Ca2Ta2Ni11Pd (I4/mmm) | DFT (LDA) (remark: doubtful: it includes the strain energy of another functional's geometry) | formation energy: -0.13 eV per atom
Cu3VSe4 (I-42m) | DFT-PBEsol | formation energy: -0.29 eV per atom
rhombohedral As (R-3m, No. 166) | HSE06+D3(BJ) | hole mass (harmonic mean over directions): 1.032 m_e [experiment: As (orthorhombic black-phosphorus type, Cmce): hole mass 0.4 m_e (along c, 90 K, NanoARPES)]
Sc2NiAlO6 (R3) | DFT-PBEsol | density of states within about 0.2 eV of the Fermi level: 0.416 states/eV per atom | spin polarisation near the Fermi level: 100 % | largest spin moment on one atom: 0.736 μB
monoclinic Cd3Zn3SSe5 (Cm, No. 8) | DFT-HSE06 | volume: 25.4 Å³ per atom
orthorhombic Nb11W (Immm, No. 71) | DFT-PBEsol | density of states within about 0.4 eV of the Fermi level: 1.301 states/eV per atom | shear modulus (Hill average): 32.68 GPa | Young's modulus (Hill average): 92.74 GPa | Poisson's ratio (Hill average): 0.419 | longitudinal speed of sound in a polycrystal: 4.934 km/s | transverse speed of sound in a polycrystal: 1.842 km/s
Ti2AlN MAX phase, -0.8% [0001] uniaxial strain | DFT-r2SCAN | volume: 13.0 Å³ per atom
monoclinic C24H28N2O4 (C2/c, No. 15) | HSE06+D3(BJ) | calculated band gap: 2.41 eV
trigonal ordered NbReSe2.5Te1.5 (P3m1, No. 156), keeping the Pt2Re2Se5Te3 lattice | DFT-HSE06 (remark: doubtful) | largest spin moment on one atom: 0.888 μB
monoclinic Cs2HfF4Br2 (C2/m, No. 12), under biaxial strain of +3% in the (001) plane | DFT-PBEsol | volume: 28.6 Å³ per atom
monoclinic Li2CdSiS2Se2 (Cc, No. 9), (001) plane strained biaxially by +1.5%, remaining dimensions unchanged | DFT-PBEsol | calculated smallest direct gap: 1.806 eV
cubic Sn3As4 (P-43m, No. 215), pressure: 3 GPa | GW (G0W0 from PBEsol) | calculated band gap: 0.83 eV
orthorhombic CuCo2Sn2 (Pmma, No. 51) | optB88-vdW | density of states within about 0.2 eV of the Fermi level: 0.680 states/eV per atom | spin polarisation near the Fermi level: -17.42 % | largest spin moment on one atom: 0.326 μB
rhombohedral ErPtO2 (R-3m, No. 166), keeping the ErNiO2 lattice | DFT-HSE06 | largest spin moment on one atom: 2.934 μB
9R-BaSiO3 | DFT-HSE06 | calculated smallest direct gap: 5.688 eV | shear modulus (Hill average): 94.45 GPa | Young's modulus (Hill average): 233.5 GPa | elastic constant C11: 272.7 GPa | elastic constant C12: 98.36 GPa | elastic constant C13: 42.19 GPa
cubic NbRuCoGa (F-43m, No. 216) | PBEsol+DMFT | largest lasting moment of a d shell in the paramagnet: 0.661 μB | largest instantaneous moment of a d shell: 1.670 μB | mass enhancement of the quasiparticles: 1.909
orthorhombic SrCoAl2 (Cmcm, No. 63) | DFT-PBEsol | lowest optical phonon at the zone centre (negative if imaginary): 76.09 cm⁻¹
monoclinic ordered In0.75Ga0.25S (Cm, No. 8), (100) plane strained biaxially by +2%, remaining dimensions unchanged | TPSSh | calculated smallest direct gap: 1.258 eV
rhombohedral TaTiCo3Cu (R3m, No. 160), +2.4% [0001] uniaxial strain | DFT-PBEsol | density of states within about 0.2 eV of the Fermi level: 1.361 states/eV per atom | energy relative to the unstrained cell: 7.154 meV/atom | uniaxial stress, positive in tension: 7.310 GPa
monoclinic Au2Ni2TeO6 (C2/m, No. 12) | DFT-HSE06 (remark: not the ground state; doubtful) | calculated band gap: 0.85 eV
tetragonal TiGeO4 (I-4, No. 82) | BEEF-vdW (remark: doubtful) | hole mass (harmonic mean over directions): 3.169 m_e
monoclinic ordered Rb0.5Na0.5AgSe (C2/m, No. 12) | PET-OMat-S (machine-learned potential) (remark: without LO-TO splitting) | highest zone-center phonon frequency: 267 cm⁻¹
A15 V3Sn, under biaxial strain of -1% in the (111) plane | HSE12s | density of states within about 0.2 eV of the Fermi level: 0.814 states/eV per atom | energy relative to the unstrained cell: 0.059 meV/atom | mean in-plane stress, positive in tension: -0.340 GPa
rhombohedral ordered GaTe0.5S0.5 (R3m, No. 160), -2% [1-100] uniaxial strain | PBEsol+D3(BJ) | volume: 24.0 Å³ per atom
orthorhombic CdAg3 (Cmcm, No. 63) | LDA (VWN) | density of states within about 0.2 eV of the Fermi level: 0.236 states/eV per atom
NiAs-type PdTe, sheared by +1.5% between the [1-100] and [0001] axes | r2SCAN+SOC | density of states within about 0.2 eV of the Fermi level: 0.493 states/eV per atom | mean Fermi velocity: 5.509 10⁵ m/s | energy relative to the unstrained cell: 0.220 meV/atom | shear stress: 0.260 GPa
orthorhombic ordered Ta2Al0.5Ga0.5 (Cmmm, No. 65) | DFT-r2SCAN | density of states within about 0.2 eV of the Fermi level: 0.841 states/eV per atom
rhombohedral La4In3 (R-3, No. 148) | PET-MAD-S 1.6 (machine-learned potential) | lowest optical phonon at the zone centre (negative if imaginary): 11.28 cm⁻¹
tetragonal NbRuIr2 (P4/mmm, No. 123) | r2SCAN+SOC | density of states within about 0.2 eV of the Fermi level: 0.641 states/eV per atom
cubic Xe (Fm-3m, No. 225) | HSE06+BSE (remark: doubtful: the result may owe much to the strain of another method's geometry) | binding energy of the lowest direct exciton: 1.524 eV | refractive index at 589 nm with excitons: 1.597 [experiment: Xe (solid, Fm-3m): exciton binding energy 1.02 eV (depends on the exciton model applied), refractive index 1.485 (at 589 nm, 80 K)]
Nb5MoSi2 (P-4m2), on the lattice of V5MoSi2 | DFT-r2SCAN | reflectance at 589 nm: 62.21 % | refractive index at 589 nm: 3.358 | extinction coefficient at 589 nm: 4.069 | refractive index at 193 nm: 1.856 | extinction coefficient at 193 nm: 2.935
Sr10N4SeS3 (P1), -2% biaxial strain in the (010) plane | DFT-r2SCAN | mean electron effective mass: 0.32 electron masses